First-principles data

Formula  Space group  System  observed  Theory  Remark  Result
LiMnI4  P2/m  -  -  r2SCAN+rVV10  -  density 4.95 g/cm^3; E_hull (compound itself excluded from the hull) 38 meV/atom; cohesion energy 2.64 eV/atom; N(E_F) 0.31 per eV per atom
orthorhombic Tb₂TeS₂ (010)  Immm  atoms: as cut  -  r2SCAN+rVV10  4f levels left out  E_vac − E_VBM (semilocal DFT) 4.90 eV; EA (semi-local DFT) 2.82 eV
tetragonal Ni₅Si₂ (100)  P4/mmm  no spin  -  DFT-r2SCAN  -  WF 4.60 eV
KPdGa2Ge  C2221  -  -  r2SCAN+rVV10  -  rigidity modulus 33 GPa; Young's modulus of elasticity 85 GPa
orthorhombic CuIn₃Se₅  C222₁  -  -  DFT-HSE06  -  net spin moment 0.00 μB/atom
gadolinium aluminum garnet (Gd₃Al₅O₁₂)  -  Ni at an interstitial site  -  DFT-r2SCAN  -  partial atomic volume of a single added Ni atom 16.5 Å³; change in total cell magnetisation on addition of one nickel atom 0.00 μ_B
orthorhombic ScFeSi  Pnma  -  -  DFT-PBEsol  -  incompressibility 152 GPa
Cr2Co21B6  Fm-3m  -  -  DFT-r2SCAN  -  elongation of the equilibrium crystal habit 1; ECS flatness 1; ⟨γ⟩_Wulff 2.63 J/m^2; formation energy of a 5-nanometer particle 0.117 eV/atom; Wulff shape sphericity Ψ 0.98
monoclinic CuHg₂InSe₄  Cm  -  -  HSE06+D3  -  ΔH_f -0.38 eV/atom
cubic NaAsF₆ (sodium hexafluoroarsenate)  Fm3̄m  -  -  DFT-HSE06  -  computed energy band gap 8.15 eV
elpasolite Cs2NaYBr6  Fm-3m  interstitial H  -  r2SCAN+rVV10, against HSE06's band edges  -  min(E_T − E_V, E_C − E_T) for the deepest defect level 2.52 eV; E_C − E_D 2.52 eV; defect acceptor level above the valence band edge 2.94 eV; formation energy of H_i⁺ at the VBM -0.22 eV
Zr2AlGe  P21/m  (10-1) surface  -  DFT-r2SCAN  on (10−1), next to Al and Zr  r2SCAN dissociative adsorption energy of H₂ (adjacent fragments) -0.64 eV
monoclinic Sc₇Pt₂S₂ (001)  C2/m  -  -  DFT-r2SCAN  -  γ_surf 1.12 J/m^2
La3VSi6O18  P1  -  -  DFT-r2SCAN  -  density 3.99 g/cm^3; E_hull (compound itself excluded from the hull) 86 meV/atom; cohesion energy 6.59 eV/atom
TlTaS3  Pnma  -  band gap 0.78 eV (chain structure of edge-sharing double octahedra, powder, optical measurement)  DFT-HSE06  -  computed minimum vertical gap between the valence and conduction bands 0.95 eV
orthorhombic CdSnAsP  I2₁2₁2₁  C at an interstitial site  -  r2SCAN+rVV10, against HSE06's band edges  -  E_C − E_D 0.07 eV; min(E_T − E_V, E_C − E_T) for the deepest defect level 0.07 eV